Simulation summary

Pd3AuIn (space group Cmcm), (100) surface, 9.2 Å film; DFT (r2SCAN); density of states within about 0.2 eV of the Fermi energy 0.494 states/eV per atom
(11-20)-oriented AuIn2NiPd surface (space group P3m1), 8.7 Å thick; DFT (PBEsol) (remark: doubtful); density of states within about 0.2 eV of the Fermi energy 0.533 states/eV per atom
Au4GaSnSb2 (space group I4/mmm), (100) surface, 8.4 Å film; hybrid DFT (HSE06); density of states within about 0.2 eV of the Fermi energy 0.416 states/eV per atom
GeNdSc (space group I4/mmm); hybrid DFT (HSE06); density of states within about 0.2 eV of the Fermi energy 0.278 states/eV per atom; spin polarization near EF 64.05 %; maximum local spin moment 3.307 μ_B
BiCa2S (space group R-3m); DFT (r2SCAN); density of states within about 0.2 eV of the Fermi energy 0.322 states/eV per atom; average Fermi velocity 6.161 10⁵ m/s
BaCu2Ga5 (space group Immm); optPBE-vdW; density of states within about 0.2 eV of the Fermi energy 0.341 states/eV per atom
La6In2N (space group Fm-3m); DFT (r2SCAN); density of states within about 0.2 eV of the Fermi energy 0.752 states/eV per atom
(100)-oriented Ge2MnSc2 surface (space group P4/mbm), 6.5 Å thick; HISS (remark: not the ground state); density of states within about 0.2 eV of the Fermi energy 0.302 states/eV per atom; maximum local spin moment 4.533 μ_B
EuHg3 (space group P63/mmc), (0001) surface, 7.6 Å film; DFT (PBEsol) (remark: not the ground state; doubtful); density of states within about 0.2 eV of the Fermi energy 1.051 states/eV per atom
HfTe4Ti (space group P2/m), two-dimensional crystal, 1L; r2SCAN+D3(BJ) (remark: doubtful); density of states within about 0.2 eV of the Fermi energy 0.279 states/eV per atom
FeCo4Ni8 (space group C2/m), (100) surface, 3.9 Å film; DFT (r2SCAN); density of states within about 0.2 eV of the Fermi energy 0.994 states/eV per atom; spin polarization near EF -74.91 %; maximum local spin moment 3.023 μ_B
(100)-oriented BaIrZr surface (space group P4/nmm), 14.0 Å thick; hybrid DFT (HSE06); density of states within about 0.2 eV of the Fermi energy 0.808 states/eV per atom
(100)-oriented CoFeMnNi surface (space group I-4m2), 5.2 Å thick; HSEsol; density of states within about 0.2 eV of the Fermi energy 0.197 states/eV per atom; spin polarization near EF 26.54 %; maximum local spin moment 4.193 μ_B
AuPd6Sb2 (space group C2/m); DFT (PBEsol); density of states within about 0.2 eV of the Fermi energy 0.469 states/eV per atom; Hill shear modulus 24.59 GPa; polycrystalline Young's modulus (Hill) 70.20 GPa; Poisson's ratio (Hill) 0.427; longitudinal acoustic velocity (polycrystalline average) 3.961 km/s; polycrystalline shear wave velocity 1.413 km/s
(11-20)-oriented Al4PtRu surface (space group R-3m), 6.2 Å thick; AM05; density of states within about 0.2 eV of the Fermi energy 0.499 states/eV per atom
Sc2S (space group P4/nmm), (110) surface, 10.2 Å film; DFT (PBEsol); density of states within about 0.2 eV of the Fermi energy 0.864 states/eV per atom
NbRh, (101) thin film, around 11 angstroms thick, outermost niobium swapped out for tantalum; DFT (r2SCAN); density of states within about 0.2 eV of the Fermi energy 0.605 states/eV per atom
GeS5Sc5, (100) thin film, ≈11-Å-thick layer with the outermost Sc substituted by In, indices in the ordered crystal's lattice basis; hybrid DFT (HSE06); density of states within about 0.2 eV of the Fermi energy 0.073 states/eV per atom
Ni2Pd2Zn3 (space group R-3m); hybrid DFT (HSE06); density of states within about 0.2 eV of the Fermi energy 0.322 states/eV per atom
Ti5MoMn6, (001) film, about 12 Å thick ({110} on the underlying cubic axes), with Nb for the outermost Ti; DFT (r2SCAN) (remark: doubtful); density of states within about 0.2 eV of the Fermi energy 0.598 states/eV per atom; spin polarization near EF -39.36 %; maximum local spin moment 2.832 μ_B
(110)-oriented AgGa2Sc8 surface (space group C2/m), 13.3 Å thick; DFT (LDA); density of states within about 0.2 eV of the Fermi energy 1.315 states/eV per atom
Ag4Cu3 (space group C2/m); r2SCAN+SOC; density of states within about 0.2 eV of the Fermi energy 0.269 states/eV per atom
(100)-oriented Ag4Zn surface (space group C2/m), 9.5 Å thick; AM05; density of states within about 0.2 eV of the Fermi energy 0.284 states/eV per atom
PdSe, (11-20) film, about 11 Å thick; optB88-vdW; density of states within about 0.2 eV of the Fermi energy 0.482 states/eV per atom
NbRh3 (space group Pm-3m), (111) surface, 8.9 Å film; hybrid DFT (HSE06); density of states within about 0.2 eV of the Fermi energy 0.693 states/eV per atom
(101)-oriented GeTiV surface (space group P4/nmm), 9.5 Å thick; r2SCAN+rVV10; density of states within about 0.2 eV of the Fermi energy 0.877 states/eV per atom
(11-20)-oriented AsIrZr surface (space group P-6m2), 10.8 Å thick; DFT (r2SCAN); density of states within about 0.2 eV of the Fermi energy 0.464 states/eV per atom
(100)-oriented IrSi3U surface (space group I4mm), 4.1 Å thick; DFT (PBEsol); density of states within about 0.2 eV of the Fermi energy 1.467 states/eV per atom; spin polarization near EF 71.10 %; maximum local spin moment 1.828 μ_B
Heusler AlCo2Ti; DFT (r2SCAN); density of states within about 0.2 eV of the Fermi energy 0.294 states/eV per atom; average Fermi velocity 4.583 10⁵ m/s; spin polarization near EF 98.96 %; maximum local spin moment 0.817 μ_B [measured: ordered moment = 0.35 μB (for Co)]
In3Ir2Mg3Rh (space group P-62m); DFT (r2SCAN); density of states within about 0.2 eV of the Fermi energy 0.367 states/eV per atom
(110)-oriented Al5Ni4Ti surface (space group P4/mmm), 8.0 Å thick; hybrid DFT (HSE06); density of states within about 0.2 eV of the Fermi energy 0.375 states/eV per atom
BaLaBi (space group I4/mmm), (100) surface, 9.9 Å film; r2SCAN+D4+SOC; density of states within about 0.2 eV of the Fermi energy 1.158 states/eV per atom